First-principles data

At the DFT (r2SCAN) level, rhombohedral Zn4MgCdO6 [R3] (remark: doubtful: it includes the strain energy of another functional's geometry) shows an E_form of -1.78 eV/atom.

At the DFT (PBE) level, the point defect Ge_Sb in trigonal Al2AsSb [P3m1] (substitution level 1/9) shows a lattice parameter a of 4.186 Å, a lattice parameter c of 6.962 Å, a mean dopant-site bond length (CN = 4) of 2.471 Å and a volume change per atom of -1.460 %.

At the SevenNet-0 (machine-learned potential) level, monoclinic Al2Ga2InYN6 [Cm] shows an isotropic aggregate VS of 3.469 km/s and a Debye temperature from elastic wave velocities of 489.8 K.

According to DFT (r2SCAN), a (001)-oriented diamond cubic silicon surface [Fd-3m] (5.4 Å slab, dangling bonds saturated with H) has an electron affinity (EA) of 3.31 eV.

According to PBE+D3(BJ), a two-dimensional crystal of rhombohedral BiSbSeTe2 [R3m] (layer number N = 1) (remark: doubtful) has an ionisation energy of 5.08 eV.

According to DFT (PBEsol), tetragonal Ga2Sc3N5 [I4/mmm] has a lattice parameter a of 3.132 Å, a lattice parameter c of 21.46 Å, a density of 5.432 g/cc, an average nearest-neighbor distance of 2.091 Å and an avg. distance from Ga to its 6 NNs of 2.161 Å.

According to HSE06@PBE, a (110)-oriented orthorhombic Li3PS2Se2 surface [Fmm2] (5.8 Å thick) (remark: doubtful: the step to a band edge, which was taken from another method's bands, may not hold here) has an electron affinity (EA) of 2.83 eV.

At the DFT (PBEsol) level, a (11-20)-oriented O3-type sodium chromium disulfide surface [R-3m] (8.8 Å thick) shows a specific surface energy of 0.94 J/m^2.

According to r²SCAN+rVV10, the point defect C_O in trigonal Hf6O [P-31c] (substitution level 1/6) has a near-Fermi-level density of states (DOS, window half-width ≈ 0.4 eV) of 0.522 states/eV per atom.

Experimentally, ScB2 (P6/mmm) has a = 3.146, c = 3.518 Å (hexagonal) and a density of 3.67 g/cm³ (hexagonal). At the DFT (PBEsol) level, AlB2-type scandium diboride [P6/mmm] shows a lattice parameter a of 3.125 Å, a lattice parameter c of 3.480 Å, a density of 3.756 g/cc, an average nearest-neighbor distance of 2.038 Å and a smallest interatomic separation of 1.804 Å.

At the r²SCAN0 level, Ge substituting for P in AlPS4 [I-4] (12.5% Ge) shows a theoretical largest energy gap near the Fermi level of 3.335 eV, a net spin magnetization integrated over the cell of 1 μB and a highest spin magnetic moment among all atomic sites of 0.117 μB.

According to hybrid DFT (HSE06), a two-dimensional crystal of Pt4SeS7 (remark: doubtful) has an ionisation energy of 6.99 eV.

At the DFT (r2SCAN) level, monoclinic Sc3B2Al3N8 [Pm] shows a theoretical energy band gap of 2.40 eV.

In experiments on the (110) surface of InP (F-43m), the surface energy is 0.86 J/m² ((110) face, fracture surface energy). At the vdW-DF2 level, a (110)-oriented zinc-blende indium phosphide surface [F-43m] (16.6 Å thick) (remark: doubtful: it includes the strain energy of another functional's geometry) shows a specific surface energy of 0.61 J/m^2.

According to RPBE, orthorhombic Ni2Pd2RuPtSi3 [Amm2] has a theoretical energy band gap of 0.00 eV.

At the DFT (PBEsol) level, the point defect P_S (6-fold site) in trigonal silver aluminium sulfide [P3m1] (with 25% phosphorus) shows a theoretical electronic gap between occupied and empty levels of 0.000 eV.

As measured, ScN (Fm-3m) has a volume of 11.39 Å³/atom (diffraction). At the PET-MAD-S 1.6+D3(BJ) (machine-learned potential) level, cubic scandium nitride shows an atomic volume of 11.1 Å³ per atom.

According to DFT (PBEsol), a (11-20)-oriented rhombohedral GaBiO3 surface [R3c] (11.0 Å thick) has an average nearest-neighbor distance of 1.954 Å, a z_max − z_min of the slab's atomic positions of 10.51 Å and a smallest interatomic separation of 1.806 Å.

According to DFT (PBEsol), tetragonal Ti2HfN3 [I4/mmm] has an E_form of -1.94 eV/atom.

At the MACE-MPA-0 (machine-learned potential) level, Sr2HfSnO6 [I4/m] shows an atomic volume of 13.8 Å³ per atom.

According to Stillinger-Weber (force field), Zn5S2Se2Te [Imm2] has an atomic volume of 22.8 Å³ per atom.

According to DFT (PBEsol), YRu3AlSi [P-6m2] has a lattice parameter a of 5.475 Å and a lattice parameter c of 3.730 Å.

At the DFT (PBEsol) level, NbCoPtSi2 [I-4m2] shows a lattice parameter a of 3.679 Å, a lattice parameter c of 10.22 Å, a density of 9.681 g/cc, an average nearest-neighbor distance of 2.406 Å and an avg. distance from Pt to its 4 NNs of 2.322 Å.

According to PBEsol+D3(BJ), a (100) film of MgSn (about 11 Å thick (on the ordered crystal's own axes)) has a near-Fermi-level density of states (DOS, window half-width ≈ 0.2 eV) of 0.432 states/eV per atom.